{"compound": "orthorhombic MoIrSi", "space_group": "#62", "system": "neutral iridium monovacancy, 24-atom cell", "method": "r²SCAN", "average outward breathing displacement of the defect's nearest neighbours [angstrom]": -0.170, "maximum displacement of a host atom from its unrelaxed position [angstrom]": 0.269}
{"compound": "Ba2Ir3O8", "space_group": "C2/m", "system": "neutral Ba vacancy, 26-atom cell, from the pure elements", "method": "GGA-PBEsol", "defect formation enthalpy ΔH_f [eV]": 5.61}
{"compound": "Ca2Cu4SiGe", "space_group": "P-3m1", "system": "(10-10) surface, 10.6 Å film", "method": "optB88-vdW", "remark": "doubtful", "D(E) averaged from about 0.2 eV below to about 0.2 eV above E_F [states/eV per atom]": 0.447}
{"compound": "β-TaNO", "space_group": "#14", "system": "(1 1 0) slab, 7.0 Å film", "method": "HSE", "theoretical band gap [eV]": 2.92, "expt.": "bulk TaNO (P21/c): band gap = 2.4 eV (powder, diffuse reflectance)"}
{"compound": "monoclinic MgPb4Se5", "space_group": "#12", "system": "(1 0 0) slab, 18.3 Å film", "method": "r²SCAN+SOC", "remark": "doubtful: it includes the strain energy of another functional's geometry", "specific surface energy [J m-2]": 0.32}
{"compound": "tetragonal CrFeNi6", "space_group": "#123", "system": "gold atom occupying a nickel lattice site (next to 2 Cr, 2 Fe and 8 Ni), 1 in 24", "method": "r²SCAN+rVV10", "D(E) averaged from about 0.4 eV below to about 0.4 eV above E_F [states/eV per atom]": 0.858, "spin polarisation in the vicinity of the Fermi level [%]": 12.38, "total spin magnetic moment of the cell [Bohr magnetons]": 39.14, "max. atomic spin moment m_s [Bohr magnetons]": 3.231}
{"compound": "SrCa8Pd6", "space_group": "R-3", "system": "(0001) surface, 12.0 Å film", "method": "rev-vdW-DF2", "work function φ [eV]": 2.48}
{"compound": "monoclinic CdFeGe2O6", "space_group": "#15", "method": "GGA-PBEsol", "average volume per atom [Å3/atom]": 11.9}
{"compound": "tetragonal Fe4Co3PtNi2", "space_group": "#99", "system": "(1 1 0) slab, 8.0 Å film", "method": "GGA-PBEsol", "average nearest-neighbor distance [angstrom]": 2.378, "vertical distance between the film's topmost and bottommost nuclei [angstrom]": 6.237, "closest atom–atom distance [angstrom]": 2.311}
{"compound": "cubic YTiF6", "space_group": "#225", "system": "(0 0 1) slab, 4.1 Å film", "method": "r²SCAN", "theoretical band gap [eV]": 0.59}
{"compound": "monoclinic Ca2LaSbO6", "space_group": "#14", "system": "(0 0 1) slab, 12.3 Å film", "method": "HSE", "remark": "doubtful: the cells may differ in a second way, such as a distortion that only some of them made, so their differences needn't come from the stated change", "specific surface energy [J m-2]": 1.37}
{"compound": "tetragonal Ta2P", "space_group": "#140", "method": "HSE", "D(E) averaged from about 0.4 eV below to about 0.4 eV above E_F [states/eV per atom]": 0.487}
{"compound": "tetragonal MgPt2In", "space_group": "#123", "system": "silver atom occupying a platinum lattice site, 1 in 16", "method": "MS-PBEl", "D(E) averaged from about 0.4 eV below to about 0.4 eV above E_F [states/eV per atom]": 0.333}
{"compound": "monoclinic Cr3CoTe8", "space_group": "#12", "method": "r²SCAN+rVV10", "average volume per atom [Å3/atom]": 25.2}
{"compound": "tetragonal CaLa4Te5", "space_group": "#139", "system": "neutral antisite lanthanum on the tellurium sublattice (next to 4 Ca and 2 La), 50-atom cell", "method": "GGA-PBEsol", "D(E) averaged from about 0.4 eV below to about 0.4 eV above E_F [states/eV per atom]": 0.666}
{"compound": "Fe4RhNi3", "space_group": "Pmma", "method": "r²SCAN", "unit-cell edge length a [angstrom]": 8.386, "b-axis length [angstrom]": 5.178, "lattice parameter c [angstrom]": 4.351}
{"compound": "orthorhombic Sc4N2Te3", "space_group": "#62", "system": "chlorine atom occupying a tellurium lattice site (4-fold site), 1 in 12", "method": "GGA-PBEsol", "remark": "doubtful", "total spin magnetic moment of the cell [Bohr magnetons]": 0.322, "max. atomic spin moment m_s [Bohr magnetons]": 0.030}
{"compound": "tetragonal CsRbPdH4", "space_group": "#119", "method": "GGA-PBEsol", "bulk modulus [GPa]": 13}
{"compound": "tetragonal FeAuZn", "space_group": "#129", "system": "(1 1 0) slab, 8.3 Å film", "method": "GGA-PBEsol", "work function φ [eV]": 4.94}
{"compound": "hexagonal Mn2Fe5Co", "space_group": "#187", "system": "(11-20) slab, 4.9 Å film", "method": "GGA-PBEsol", "remark": "doubtful: the cells may differ in a second way, such as a distortion that only some of them made, so their differences needn't come from the stated change", "average nearest-neighbor distance [angstrom]": 2.324, "vertical distance between the film's topmost and bottommost nuclei [angstrom]": 4.477, "closest atom–atom distance [angstrom]": 2.275}
{"compound": "O1-NiO2", "system": "copper atom occupying a nickel lattice site, 1 in 9", "method": "GGA-PBEsol", "theoretical maximum bandgap in the neighbourhood of the Fermi energy [eV]": 0.377, "theoretical E_LUMO − E_HOMO [eV]": 0.000}
{"compound": "orthorhombic Li2TlCl3", "space_group": "#71", "method": "GGA-PBEsol", "lowest optical phonon frequency at Γ (imaginary shown as negative) [cm-1]": 41.26}
{"compound": "B2 GdAl", "space_group": "Pm-3m", "system": "(110) surface, 7.6 Å film", "method": "r²SCAN+SOC", "remark": "doubtful: it includes the strain energy of another functional's geometry", "specific surface energy [J m-2]": 1.04}
{"compound": "tetragonal Ti3Ag", "space_group": "#129", "system": "lithium atom occupying a silver lattice site, 1 in 8", "method": "PET-OMat-S (machine-learned potential)", "substitutional energy [eV]": -0.03}